ZnMgO2 (space group Cm)
functional: DFT (PBE)
length of lattice vector a: 11.92 Å
unit-cell edge length b: 3.302 Å
c-axis length: 7.717 Å
ρ: 4.115 g/cm³
average nearest-neighbor distance: 1.991 Å
cell angle beta (conventional cell): 104.0 °

Al6Cu3Mn2Re (space group C2/m)
functional: DFT (PBE)
length of lattice vector a: 12.29 Å
unit-cell edge length b: 4.112 Å
c-axis length: 7.615 Å
ρ: 6.634 g/cm³
average nearest-neighbor distance: 2.576 Å
cell angle beta (conventional cell): 122.4 °

Hf2V (space group P-3m1), +2% biaxial strain in the (0001) plane
functional: DFT (PBE)
length of lattice vector a: 3.206 Å
c-axis length: 13.57 Å
ρ: 11.21 g/cm³
average nearest-neighbor distance: 2.803 Å
minimum first-shell distance around Hf: 2.843 Å
distance from Hf to its farthest first-shell neighbor: 3.206 Å

ReW3 (space group Immm)
functional: DFT (PBEsol)
length of lattice vector a: 3.138 Å
unit-cell edge length b: 4.437 Å
c-axis length: 8.875 Å
ρ: 19.82 g/cm³
average nearest-neighbor distance: 2.704 Å
minimum first-shell distance around Re: 2.717 Å

Mn3S2Se (space group I-4m2), (001) biaxial strain, ε = -3.6%
functional: DFT (PBE)
remark: not the ground state
length of lattice vector a: 3.911 Å
c-axis length: 18.02 Å
ρ: 3.709 g/cm³
average nearest-neighbor distance: 2.447 Å
minimum first-shell distance around Se: 2.540 Å
distance from Se to its farthest first-shell neighbor: 2.540 Å

Ga4TeSe2S (space group R3m)
functional: PBE+D3(BJ)
length of lattice vector a: 3.813 Å
c-axis length: 47.64 Å
ρ: 4.954 g/cm³
average nearest-neighbor distance: 2.468 Å
minimum first-shell distance around Ga: 2.412 Å
distance from Ga to its farthest first-shell neighbor: 2.608 Å

MoCrN2 (space group P-3m1), under 4 GPa pressure
functional: DFT (PBE)
remark: doubtful
length of lattice vector a: 2.783 Å
c-axis length: 5.383 Å
ρ: 8.093 g/cm³
average nearest-neighbor distance: 2.065 Å
minimum first-shell distance around N: 2.033 Å
distance from N to its farthest first-shell neighbor: 2.161 Å

alpha-cristobalite germanium dioxide, (001) biaxial strain, ε = +1%
functional: DFT (PBE)
length of lattice vector a: 5.129 Å
c-axis length: 7.275 Å
ρ: 3.631 g/cm³
average nearest-neighbor distance: 1.779 Å
minimum first-shell distance around Ge: 1.779 Å
distance from Ge to its farthest first-shell neighbor: 1.784 Å
experimental value: unstrained GeO2 (phase not stated): density = 4.228 g/cm³ (given as specific gravity); unstrained GeO2 (α-cristobalite type, P41212): a = 4.99, c = 7.06 Å

6H-silicon carbide, initial space group P63mc
functional: DFT (PBEsol)
length of lattice vector a: 3.084 Å
c-axis length: 15.13 Å
ρ: 3.204 g/cm³
average nearest-neighbor distance: 1.889 Å
d_min(Si–any atom): 1.888 Å
experimental value: a = 3.081, c = 15.127 Å (6H hexagonal, 300 K, synchrotron powder XRD), density = 3.2 g/cm³ (α (6H))

ReWO6 (space group P4/mmm)
functional: DFT (PBE)
length of lattice vector a: 3.814 Å
c-axis length: 7.631 Å
ρ: 6.973 g/cm³
average nearest-neighbor distance: 1.899 Å
minimum first-shell distance around W: 1.907 Å
distance from W to its farthest first-shell neighbor: 1.928 Å

W2CrAlN2 (space group P4mm)
functional: DFT (PBEsol)
length of lattice vector a: 2.890 Å
c-axis length: 7.986 Å
ρ: 11.82 g/cm³
average nearest-neighbor distance: 2.163 Å
minimum first-shell distance around W: 2.077 Å
distance from W to its farthest first-shell neighbor: 2.194 Å

SrPbTiSnO6 (space group Pmm2), -3% biaxial strain in the (001) plane
functional: DFT-LDA
length of lattice vector a: 5.390 Å
unit-cell edge length b: 5.399 Å
c-axis length: 4.226 Å
ρ: 7.525 g/cm³
average nearest-neighbor distance: 2.017 Å
minimum first-shell distance around Sr: 2.570 Å

Pd2Se3S (space group Pc), under 3 GPa pressure
functional: rev-vdW-DF2
length of lattice vector a: 6.114 Å
unit-cell edge length b: 6.034 Å
c-axis length: 6.139 Å
ρ: 7.065 g/cm³
average nearest-neighbor distance: 2.404 Å
minimum first-shell distance around S: 2.285 Å

Al8C4S3O (space group R3m), +1% biaxial strain in the (0001) plane
functional: DFT (PBEsol)
length of lattice vector a: 6.829 Å
c-axis length: 17.94 Å
ρ: 2.586 g/cm³
average nearest-neighbor distance: 2.001 Å
minimum first-shell distance around Al: 1.886 Å
distance from Al to its farthest first-shell neighbor: 2.012 Å

L10 PtFe (space group P4/mmm), -4.5% biaxial strain in the (110) plane
functional: DFT (PBEsol)
remark: not the ground state
length of lattice vector a: 2.713 Å
c-axis length: 3.486 Å
ρ: 16.32 g/cm³
average nearest-neighbor distance: 2.523 Å
minimum first-shell distance around Fe: 2.523 Å
distance from Fe to its farthest first-shell neighbor: 2.713 Å
experimental value: unstrained PtFe (tetragonal, P4/mmm): a = 2.72, c = 3.72 Å (primitive tetragonal cell, X-ray powder diffraction); unstrained PtFe (tetraferroplatinum, P4/mmm): density = 15.07 g/cm³

AlGa2BAs4 (space group Pm), uniaxial strain ∥ [100]: +0.75%
functional: DFT (PBE)
length of lattice vector a: 5.608 Å
unit-cell edge length b: 3.872 Å
c-axis length: 7.796 Å
ρ: 4.679 g/cm³
average nearest-neighbor distance: 2.301 Å
minimum first-shell distance around Al: 2.443 Å

Cu2NiCo (space group P4mm), (001) biaxial strain, ε = -2.4%
functional: DFT-LDA
length of lattice vector a: 2.389 Å
c-axis length: 7.210 Å
ρ: 9.878 g/cm³
average nearest-neighbor distance: 2.388 Å
minimum first-shell distance around Cu: 2.389 Å
distance from Cu to its farthest first-shell neighbor: 2.513 Å

Cu2Co3 (space group P3m1), (0001) biaxial strain, ε = -2%
functional: DFT (PBE)
length of lattice vector a: 2.455 Å
c-axis length: 21.06 Å
ρ: 9.180 g/cm³
average nearest-neighbor distance: 2.448 Å
minimum first-shell distance around Cu: 2.455 Å
distance from Cu to its farthest first-shell neighbor: 2.591 Å

Hf2WMo3N6 (space group P3m1), at 2 GPa
functional: r2SCAN meta-GGA
length of lattice vector a: 2.906 Å
c-axis length: 17.25 Å
ρ: 12.01 g/cm³
average nearest-neighbor distance: 2.197 Å
minimum first-shell distance around N: 2.172 Å
distance from N to its farthest first-shell neighbor: 2.261 Å

CoTlNa3O3 (space group Cc)
functional: PBE+U
length of lattice vector a: 11.31 Å
unit-cell edge length b: 5.784 Å
c-axis length: 9.117 Å
cell angle beta (conventional cell): 114.5 °

InAl3N4 (space group I4/mmm), uniaxial strain ∥ [001]: +2.4%
functional: DFT (PBEsol)
length of lattice vector a: 4.236 Å
c-axis length: 8.584 Å
ρ: 5.429 g/cm³
average nearest-neighbor distance: 2.073 Å
minimum first-shell distance around In: 2.118 Å
distance from In to its farthest first-shell neighbor: 2.297 Å

SnCuAg (space group I4mm), under 16 GPa pressure
functional: r2SCAN meta-GGA
length of lattice vector a: 3.373 Å
c-axis length: 8.250 Å
ρ: 10.27 g/cm³
average nearest-neighbor distance: 2.679 Å
minimum first-shell distance around Sn: 2.661 Å
distance from Sn to its farthest first-shell neighbor: 2.799 Å

L10 PtNi (space group P4/mmm), FM ordering
functional: DFT (PBEsol)
length of lattice vector a: 2.682 Å
c-axis length: 3.567 Å
ρ: 16.43 g/cm³
average nearest-neighbor distance: 2.603 Å

NiCo4Fe5 (space group P4/mmm)
functional: DFT (PBEsol)
length of lattice vector a: 2.796 Å
c-axis length: 14.05 Å
ρ: 8.676 g/cm³
average nearest-neighbor distance: 2.422 Å